First-principles data

- Al₂Co₄GeSi₃ in Cm, monoclinic, pressurized to 5 GPa: PBEsol cell volume per atom 12.0 Å^3/atom
- C4H5N3O5 in P-1, -0.75% biaxial strain in the (001) plane: r²SCAN+D3(BJ) cell volume per atom 9.3 Å^3/atom; vs lab value: unstrained C4H5N3O5 (P-1): volume = 9.84 Å³/atom (170 K, diffraction)
- Kr (krypton) in R3̄m, rhombohedral: HSE06+D3 (remark: doubtful: two programs disagree under rVV10) cell volume per atom 55.8 Å^3/atom
- MgO₆Sn₅ in P4mm, tetragonal: LDA m_e* 0.39 m_0
- SrAu4In2 in I4/mmm: HSE06 E_f -0.45 eV/atom
- AgFO₂Se in P2₁/m, monoclinic, same cell size and shape as NaSeO₂F: M06-SX calculated minimum vertical band gap 4.503 eV
- Y3Pd2Al7 in R-3m: MACE-MPA-0 (machine-learned potential) cell volume per atom 19.0 Å^3/atom
- Cr3Mo3Si2 in R-3: SevenNet-0 (machine-learned potential) cell volume per atom 13.4 Å^3/atom
- Lu2SiSe in R-3m: MACE-MPA-0 (machine-learned potential) frequency of the lowest Γ-point optical mode (negative values denote imaginary frequencies) 79.81 cm^-1
- GeMnRhTi in F4̄3m, cubic: HSE06 calculated band-gap energy 1.03 eV
- Bi₂MgO₆ in P4̄2₁m, tetragonal: MACE-MPA-0 (machine-learned potential) E_f -1.34 eV/atom
- C₁₆H₂₂Se₈ in P1̄, triclinic: rVV10 (remark: without LO-TO splitting) maximum zone-center phonon frequency (no LO-TO splitting) 3036 cm^-1